Compound & Space group & Case & Method & Result & experiment \\
\hline
BaNiF4 & Cmc21 & +1.5% uniaxial strain along [100], other dimensions held & PBEsol & net magnetic moment μ 0.33 μB per atom & - \\
AlBN2 & No. 156 & - & PET-MAD-S 1.6 (machine-learned potential) & V/N 8.2 Å³ per atom & - \\
ordered Cs0.5Rb0.5SnI3 & No. 123 & - & PBE & conduction-band effective mass 0.10 m_e & - \\
Ca2TiSiO6 & No. 123 & - & SevenNet-l3i5+D3(BJ) (machine-learned potential) & c44 123.8 GPa; Poisson's ratio (Voigt–Reuss–Hill average) 0.263; polycrystalline longitudinal elastic wave velocity vl 9.614 km s⁻¹; shear sound speed (polycrystalline) 5.449 km s⁻¹; Debye temperature from elastic constants 825.9 K & - \\
ordered Ga0.75Al0.25N & No. 6 & -1% (001) biaxial strain & PBE+D3 & V/N 11.3 Å³ per atom & - \\
vacancy-ordered double perovskite Cs2SnCl6 & - & - & PBE & V/N 34.6 Å³ per atom & volume 30.97 Å³/atom (diffraction) \\
Sc2CuS3Se & No. 187 & +1.5% [11-20] uniaxial strain, lateral dimensions fixed & PBE+D3(BJ) & density of states within about 0.2 eV of the Fermi energy 0.326 states/eV per atom; spin polarization near the Fermi level -46.11 %; maximum atom-resolved spin moment 0.156 Bohr magnetons; E_strain 1.587 meV atom⁻¹; stress along the uniaxial loading direction (positive for tension) 1.735 GPa & - \\
ordered Ga0.5Al0.5Sb & No. 156 & - & PET-OMAD-S (machine-learned potential) & bulk modulus B0 49 GPa & - \\
WVN2 & P4/mmm & - & HSEsol & calculated energy band gap 0.00 eV & - \\
Rb3VTi7O17 & No. 8 & - & PBE+U & V/N 13.6 Å³ per atom & - \\
Ca6O4SeS & No. 164 & - & RPBE & conduction-band effective mass 0.49 m_e & - \\
Pt3PdGeSi3 & No. 6 & - & PET-OMAD-S (machine-learned potential) & V/N 15.1 Å³ per atom & - \\